With r2SCAN, we obtain for Ti6CSb (R-3) an a-axis length of 8.004 angstrom, a lattice constant c of 7.022 angstrom, a mass per unit volume of 5.383 g/cc and an average nearest-neighbor distance of 2.186 angstrom. Experiment gives unstrained In2Ba3O6 (I4/mmm) a = 4.192, c = 21.689 Å (diffraction). With r2SCAN, we obtain for In2Ba3O6 (I4/mmm) (-2.4% biaxial strain in the (001) plane) an a-axis length of 4.106 angstrom, a lattice constant c of 22.06 angstrom, a mass per unit volume of 6.585 g/cc, an average nearest-neighbor distance of 2.250 angstrom, a smallest first-neighbour distance of oxygen of 2.099 angstrom and a longest O–neighbour distance in the first coordination sphere of 2.103 angstrom. Calculations on Zn2Rh3Sb (P-3m1) (-0.8% uniaxial strain along [11-20]) with r2SCAN yield an a-axis length of 4.375 angstrom, a lattice constant c of 5.327 angstrom, a mass per unit volume of 10.66 g/cc, an average nearest-neighbor distance of 2.594 angstrom, a smallest first-neighbour distance of antimony of 2.648 angstrom and a longest Sb–neighbour distance in the first coordination sphere of 2.663 angstrom. With r2SCAN, we obtain for Rb2ZnS2 (Ibam) an a-axis length of 6.956 angstrom, a b of 13.22 angstrom, a lattice constant c of 6.281 angstrom, a mass per unit volume of 3.455 g/cc and an average nearest-neighbor distance of 2.782 angstrom. Calculations on Hg2PdK2Cl8 (C2/m) with PBEsol yield an a-axis length of 11.14 angstrom, a b of 6.678 angstrom, a lattice constant c of 9.675 angstrom, a mass per unit volume of 4.205 g/cc, an average nearest-neighbor distance of 2.456 angstrom and a β (conventional cell) of 107.4 degrees. Calculations on Fe2HfB2 (I4/mmm) with PBEsol yield an a-axis length of 3.370 angstrom, a lattice constant c of 8.888 angstrom, a mass per unit volume of 10.26 g/cc, an average nearest-neighbor distance of 2.104 angstrom, a smallest first-neighbour distance of hafnium of 2.557 angstrom and a longest Hf–neighbour distance in the first coordination sphere of 2.789 angstrom. With r2SCAN, we obtain for MgTaCu4 (F-43m) an a-axis length of 6.880 angstrom, a mass per unit volume of 9.370 g/cc, an average nearest-neighbor distance of 2.571 angstrom, a smallest first-neighbour distance of tantalum of 2.852 angstrom and a longest Ta–neighbour distance in the first coordination sphere of 2.979 angstrom. Calculations on Ga5In2As5Sb2 (R3m) with r2SCAN yield an a-axis length of 4.196 angstrom, a lattice constant c of 72.01 angstrom, a mass per unit volume of 5.427 g/cc and an average nearest-neighbor distance of 2.514 angstrom. Calculations on MnFe4Pt4Ni (P4mm) with PBEsol yield an a-axis length of 2.682 angstrom, a lattice constant c of 18.18 angstrom, a mass per unit volume of 14.19 g/cc and an average nearest-neighbor distance of 2.606 angstrom. With r2SCAN, we obtain for Zn4AlGaO7 (P63/mmc) an a-axis length of 3.165 angstrom, a lattice constant c of 33.01 angstrom, a mass per unit volume of 5.454 g/cc, an average nearest-neighbor distance of 1.946 angstrom, a smallest first-neighbour distance of zinc of 1.957 angstrom and a longest Zn–neighbour distance in the first coordination sphere of 1.976 angstrom. With r2SCAN, we obtain for NbNiSi3 (Cmmm) (+0.8% uniaxial strain along [001]) an a-axis length of 3.819 angstrom, a b of 20.16 angstrom, a lattice constant c of 3.712 angstrom, a mass per unit volume of 5.479 g/cc, an average nearest-neighbor distance of 2.277 angstrom and a smallest first-neighbour distance of niobium of 2.722 angstrom. Calculations on CSe2 (carbon diselenide) (Pnma) (at 4 GPa) with HSE06+D3 yield an a-axis length of 8.274 angstrom, a b of 6.140 angstrom, a lattice constant c of 5.455 angstrom, a mass per unit volume of 4.074 g/cc, an average nearest-neighbor distance of 1.684 angstrom and a smallest first-neighbour distance of carbon of 1.684 angstrom. Measurements on C6H5ClN2O2 (Pc) find a = 11.272, b = 3.802, c = 17.016 Å (single crystal, 293 K, single-crystal diffraction, on the paper's own axes). With rVV10, we obtain for C6H5ClN2O2 (Pc) (at 1.5 GPa) an a-axis length of 10.65 angstrom, a b of 3.506 angstrom, a lattice constant c of 16.73 angstrom, a mass per unit volume of 1.845 g/cc, an average nearest-neighbor distance of 1.202 angstrom and a smallest first-neighbour distance of oxygen of 1.256 angstrom. Calculations on TiGeO4 (C2/m) with r2SCAN yield an a-axis length of 10.05 angstrom, a b of 3.772 angstrom, a lattice constant c of 7.473 angstrom, a mass per unit volume of 4.666 g/cc, an average nearest-neighbor distance of 1.897 angstrom and a β (conventional cell) of 112.1 degrees. With r2SCAN, we obtain for La4PSbAs2 (Cmmm) (-1.5% biaxial strain in the (001) plane) an a-axis length of 8.725 angstrom, a b of 12.32 angstrom, a lattice constant c of 4.463 angstrom, a mass per unit volume of 5.942 g/cc, an average nearest-neighbor distance of 3.050 angstrom and a smallest first-neighbour distance of antimony of 3.167 angstrom. As measured, ZnAg2SiO4 (Pc) has a = 5.42 Å (powder X-ray diffraction, on the paper's own axes). Calculations on ZnAg2SiO4 (Pc) (-1.6% biaxial strain in the (001) plane) with r2SCAN yield an a-axis length of 5.388 angstrom, a b of 5.370 angstrom, a lattice constant c of 8.850 angstrom, a mass per unit volume of 6.030 g/cc, an average nearest-neighbor distance of 1.848 angstrom and a smallest first-neighbour distance of silicon of 1.633 angstrom.